Calculated properties

We ran DFT (PBE) on NiSb$_2$ in Pnnm, No. 58 and found that its a-axis lattice constant is 5.221 Å, its lattice parameter b is 6.369 Å, its c-axis lattice parameter is 3.896 Å, its ρ$_{calc}$ is 7.748 g cm⁻³ and its average nearest-neighbour interatomic distance is 2.557 Å. As measured, NiSb2 (Pnnm) has a = 5.184, b = 6.318, c = 3.481 Å (diffraction, on the paper's own axes) and a density of 8 g/cm³ (nisbite, calculated from X-ray cell).

When WMoS$_3$Se in Cm, No. 8 is calculated with PBE+D3(BJ), the a-axis lattice constant is 24.43 Å, the lattice parameter b is 3.186 Å, the c-axis lattice parameter is 5.519 Å, the ρ$_{calc}$ is 7.054 g cm⁻³, the average nearest-neighbour interatomic distance is 2.423 Å and the β angle of the conventional unit cell is 94.31 deg.